Computed values

According to r2SCAN+rVV10, neutral palladium on the cobalt site (Pd(Co)) (next to 2 Co, 4 Fe and 6 Pd) in Fe3Co2Pd4Ni3 (Pmm2, no. 25) (supercell of 48 atoms) has a density of states within about 0.4 eV of the Fermi energy of 0.566 states/eV per atom, a spin polarization near the Fermi level of -52.01 %, a total spin moment ms of the cell of 65.8 μ_B and a largest local magnetic moment (spin contribution) of 3.389 μ_B.
According to DFT (LDA), MoGe2 (molybdenum digermanide) (P6222, no. 180) (remark: doubtful) has a refractive index at 589 nm of 5.045.
At the BEEF-vdW level, MoPd6Zn (P4/mmm, no. 123) shows a V/N of 15.4 A^3/atom.
At the DFT (r2SCAN) level, iodine incorporated on the selenium sublattice (I(Se)) in GeSe2 (germanium(IV) selenide) (I-42d, no. 122) (sublattice concentration 1/32) shows a total spin moment ms of the cell of 1 μ_B and a largest local magnetic moment (spin contribution) of 0.112 μ_B.
According to DFT (r2SCAN), zirconium incorporated on the niobium sublattice (Zr(Nb)) in NbAu2 (I4/mmm, no. 139) (sublattice concentration 1/9) has a length of lattice vector a of 2.951 Å, a unit-cell parameter c of 12.15 Å, an average distance from the dopant site to its 12 nearest neighbors of 2.931 Å and a ΔV/V (per-atom volumes) of 0.945 %.
At the DFT-PBEsol level, the (110) surface of NiFe (I41/amd) (9.9 Å film) shows a density of states within about 0.2 eV of the Fermi energy of 1.079 states/eV per atom, a spin polarization near the Fermi level of -66.98 % and a largest local magnetic moment (spin contribution) of 2.958 μ_B.
At the MGGAC level, CaRh2Al2 (P4/nmm) shows a density of states within about 0.4 eV of the Fermi energy of 0.362 states/eV per atom.
According to hybrid DFT (HSE06), a neutral native aluminum interstitial (Al(i)) in Ca2AgGa3Al4 (P-4m2, no. 115) (30-atom cell, chemical potentials of the pure elements) (remark: doubtful: it includes the strain energy of another functional's geometry) has a formation energy E_f of 2.00 eV.
According to LAK, PtPdNi2Ge4 (Pm, no. 6) has a density of states within about 0.4 eV of the Fermi energy of 0.315 states/eV per atom.
According to hybrid DFT (HSE06), zinc incorporated on the indium sublattice (Zn(In)) in monoclinic indium orthotantalate (Zn doping level: 25%) (remark: doubtful: the k-mesh, or the interpolation on it, may be too coarse) has a theoretical largest spacing between adjacent energy levels near the Fermi level of 4.883 eV and a theoretical energy of the lowest unoccupied state relative to the highest occupied state of 0.163 eV.
At the DFT (r2SCAN) level, the (110) CaCuO2 surface (Cmmm, no. 65) (t_film = 18.9 Å) shows a surface energy per unit area of 1.32 J/m^2.
In experiments on GaNbO4 (C2), the volume is 12.59 Å³/atom (diffraction). At the hybrid DFT (HSE06) level, GaNbO4 (gallium orthoniobate) (C2/m, no. 12) shows a V/N of 12.4 A^3/atom.
At the MS1 level, the (101) surface of Nb8Au (I4/mmm) (9.5 Å film) (remark: doubtful: it includes the strain energy of another functional's geometry) shows a surface energy per unit area of 2.49 J/m^2.
According to PET-MAD-S 1.6 (machine-learned potential), the (100) surface of Sc2Ru3Al (Cmmm) (8.7 Å film) has a surface energy per unit area of 2.24 J/m^2.
According to DFT (r2SCAN), Ba2AgAuPb12 (I4/mmm, no. 139) has a V/N of 33.6 A^3/atom.
At the hybrid DFT (HSE06) level, a neutral missing oxygen atom (V(O)) (site 5 of 8) in Sc2GeO5 (C2/c, no. 15) (supercell of 48 atoms) shows a maximum host-atom displacement of 0.267 Å.
According to DFT (r2SCAN), titanium incorporated on the copper sublattice (Ti(Cu)) in roquesite (copper indium disulfide) (Ti doping level: 10%) has a length of lattice vector a of 5.561 Å, a unit-cell parameter c of 11.21 Å, an average distance from the dopant site to its 4 nearest neighbors of 2.432 Å and a ΔV/V (per-atom volumes) of 2.209 %.
According to MACE-MPA-0 (machine-learned potential), neutral vanadium on the selenium site (7-fold site) in V4SbSe8 (I-4m2, no. 119) (26-atom cell, chemical potentials of the pure elements) (remark: doubtful: a label or description may not fit the structure that was computed) has a formation energy E_f of 0.97 eV.
At the PET-OMat-S (machine-learned potential) level, ZnInAsTe (R3m, no. 160) shows a formation enthalpy of -0.35 eV per atom.
At the hybrid DFT (HSE06) level, gold incorporated on the palladium sublattice (Au(Pd)) in PdNi3GeSi (P3m1, no. 156) (sublattice concentration 1/6) shows a density of states within about 0.4 eV of the Fermi energy of 0.315 states/eV per atom.
At the rVV10 level, a sheet of SnTeS4 (C2/m, no. 12) (1L) shows a cleavage energy of 0.35 J/m^2.
According to r2SCAN+rVV10, cobalt incorporated on the zirconium sublattice (Co(Zr)) in ZrTe5 (zirconium pentatelluride) (Cmcm, no. 63) (sublattice concentration 1/6) has a length of lattice vector a of 3.986 Å, a lattice constant b of 14.84 Å, a unit-cell parameter c of 13.62 Å, an average distance from the dopant site to its 8 nearest neighbors of 2.887 Å and a ΔV/V (per-atom volumes) of -0.846 %.
According to DFT (r2SCAN), Ta2Ru5Rh (Amm2, no. 38) has a mean bond length at the Ru site for 12-fold coordination of 2.738 Å.
At the DFT-PBEsol level, a neutral Ga-on-In antisite (site 1 of 4) in In4Ga2P3As3 (Pm) (24-atom cell, from the pure elements) shows a formation energy E_f of -0.30 eV.
At the DFT (LDA) level, the (100) In2GaP2As surface (I-4m2, no. 119) (t_film = 8.2 Å) shows a theoretical Eg^dir of 0.993 eV.
At the DFT (r2SCAN) level, the (110) InSnBi surface (F-43m, no. 216) (t_film = 12.9 Å) shows a vacuum work function of 4.24 eV.
At the DFT (LDA) level, ordered Ta0.5Nb0.5Mo2P3 (P-6m2, no. 187) shows a density of states within about 0.4 eV of the Fermi energy of 0.439 states/eV per atom.
According to r2SCAN+rVV10, a neutral missing zinc atom (V(Zn)) in a sheet of PbZnTe2 (36-atom cell, chemical potentials of the pure elements) (remark: doubtful: it includes the strain energy of another functional's geometry) has a formation energy E_f of 1.81 eV.
According to DFT (r2SCAN), phosphorus incorporated on the selenium sublattice (P(Se)) in ordered Mg0.25Cd0.75Se (P-43m, no. 215) (sublattice concentration 1/16) has a length of lattice vector a of 6.073 Å, an average distance from the dopant site to its 4 nearest neighbors of 2.504 Å and a ΔV/V (per-atom volumes) of -0.639 %.
At the rSCAN level, a neutral Hf vacancy in VHfTaC3 (P3m1) (24-atom cell, from the pure elements) (remark: doubtful: it includes the strain energy of another functional's geometry) shows a formation energy E_f of 6.78 eV.
At the DFT-PBEsol level, CaPdCuZn (R3m, no. 160) shows a C13 of 24.10 GPa, a C33 of 72.02 GPa, a C44 of 17.33 GPa, a VRH Poisson's ratio of 0.292, a vL (polycrystal) of 3.947 km/s and a shear sound speed (polycrystalline) of 2.141 km/s.
According to BEEF-vdW, the (001) surface of ZrCuGe (P4/nmm) (6.7 Å film) (remark: doubtful: it includes the strain energy of another functional's geometry) has a surface energy per unit area of 1.96 J/m^2.